PBE+U gives Ni3MnAg4O8 [R-3m, rhombohedral] a volume per atom of 11.2 Å3/atom. PBEsol predicts that Pt2FeMn [Pmmm, orthorhombic] has a lattice constant a of 2.725 Å, a length of lattice vector b of 3.662 Å, a lattice constant c of 5.446 Å, a crystal density of 15.31 g/cm^3 and a mean nearest-neighbour (NN) spacing of 2.654 Å. PBE+rVV10L gives GaCuO2 [P4/mmm, tetragonal] an electronic DOS in a window of about ±0.2 eV centered on the Fermi energy of 0.484 states/eV per atom and an avg. Fermi velocity v_F of 4.050 10⁵ m/s. r2SCAN gives SnTiPbSrO6 [Pmm2, orthorhombic] a hole conductivity effective mass (directional harmonic mean) of 0.674 m_e. r2SCAN gives ScYBN3 [Imm2, orthorhombic] a hole conductivity effective mass (directional harmonic mean) of 1.198 m_e. MACE-MPA-0 (machine-learned potential) predicts that ordered Mg0.5Zn0.5Lu2Pd [R-3m, rhombohedral] has a second-order elastic constant C44 of 23.80 GPa. r2SCAN gives spinel Cr2CdSe4 a VRH Poisson's ratio of 0.332, a polycrystalline longitudinal elastic wave velocity v_l of 4.448 km s⁻¹, a transverse elastic wave velocity in the polycrystal of 2.231 km s⁻¹ and a Debye temperature from elastic constants of 263.7 K. Experimentally, it has a Debye temperature of 237 K (polycrystal, calorimetric, low-temperature heat capacity). rev-vdW-DF2 predicts that Sn2VMoSe8 [P2/m, monoclinic] has an electronic DOS in a window of about ±0.4 eV centered on the Fermi energy of 0.582 states/eV per atom.